## Hf3SnO8 (No. 38)
PBEsol results
theoretical density: 9.743 g/cc
mean distance to the closest neighbouring atom: 2.042 Å
cell parameter a: 3.550 Å
unit-cell edge length b: 7.173 Å
c: 10.47 Å
average distance from the Sn site to its 4 nearest neighbors: 2.050 Å

## Sc2InGaN4 (Pmm2)
PBE results
cell parameter a: 3.208 Å
unit-cell edge length b: 4.554 Å
c: 6.320 Å
theoretical density: 5.944 g/cc
mean distance to the closest neighbouring atom: 2.213 Å
shortest Ga–X distance (X in the first shell): 2.184 Å

## stishovite (SiO2) (P42/mnm)
PBE0@PBE results
calculated smallest direct gap: 8.258 eV
lab value: optical gap 8.75 eV (single crystal, 290 K, optical absorption threshold)

## Be2TaScGa2 (No. 164), at 4 GPa
PBEsol results
theoretical density: 7.705 g/cc
mean distance to the closest neighbouring atom: 2.424 Å

## BaSrHfTiO6 (No. 8), +1% strain applied along the [001] axis
PBE results
conduction-band effective mass: 0.74 m_e

## NiMo (No. 123)
PBEsol results
volume: 12.7 Å3/atom

## B4NP3 (No. 25)
GFN1-xTB (tight binding) results
directionally averaged hole effective mass (harmonic mean): 0.305 m_e
G_VRH: 151.0 GPa
E_Hill: 357.6 GPa

## BaTiO3 (No. 38)
PBE results
remark: without LO-TO splitting
highest phonon wavenumber at q = 0 (without LO–TO splitting): 551 cm-1
lab value: highest zone-centre phonon 532 cm⁻¹ (Raman scattering)

## In3GaAlSb5 (No. 160)
r²SCAN results
theoretical density: 5.320 g/cc
mean distance to the closest neighbouring atom: 2.734 Å
cell parameter a: 4.524 Å
c: 55.47 Å
average distance from the Sb site to its 4 nearest neighbors: 2.773 Å

## MgCdSn2O6 (No. 146)
MACE-MPA-0 (machine-learned potential) results
G_VRH: 56.49 GPa
E_Hill: 148.6 GPa
elastic stiffness constant C11: 258.5 GPa
elastic stiffness constant C12: 120.7 GPa
elastic stiffness constant C13: 75.40 GPa
elastic stiffness constant C33: 181.8 GPa

## Pd8In3Sn (No. 187), at 4 GPa
r²SCAN results
density of states within about 0.4 eV of the Fermi energy: 0.356 states/eV per atom

## antifluorite Mg2Pb
r²SCAN results
min. optical phonon freq. at Γ (imag. as negative): 176.3 cm-1